* cesium potassium silver antimonide (Cs3KAg2Sb2) (Pm): HSE06 calculated band gap 1.64 eV
* VWS3Se (P3m1): r2SCAN+D3(BJ)+SOC magnetic moment 0.16 μB/atom
* 4H-germanium carbide, -4.5% uniaxial strain along [0001]: PBEsol (remark: without LO-TO splitting) highest zone-center phonon 831 cm-1
* C6Cl4O2 (P21/c): r2SCAN+rVV10 volume 16.3 Å³/atom [experiment: volume = 17.01 Å³/atom (100 K, diffraction)]
* CoAsO4 (C2/m): mBEEF (remark: doubtful: it includes the strain energy of another functional's geometry) formation energy -1.39 eV/atom
* Pa-Ru-In compound PaRu2In (Fm-3m): PBEsol (remark: doubtful: the average over energy may be far from the value at the Fermi level itself, and can even change the other way) density of states within about 0.2 eV of the Fermi level 1.154 states/eV per atom, mean Fermi velocity 1.250 10⁵ m/s
* titanium tantalum vanadium carbide (Ti2TaV3C4) (P-3m1), at 8 GPa: HSE06 calculated band gap 0.00 eV
* silver sodium indium telluride (AgNaIn2Te4) (I-4), on the lattice of AgCuIn2Te4: r2SCAN0 calculated smallest direct gap 2.665 eV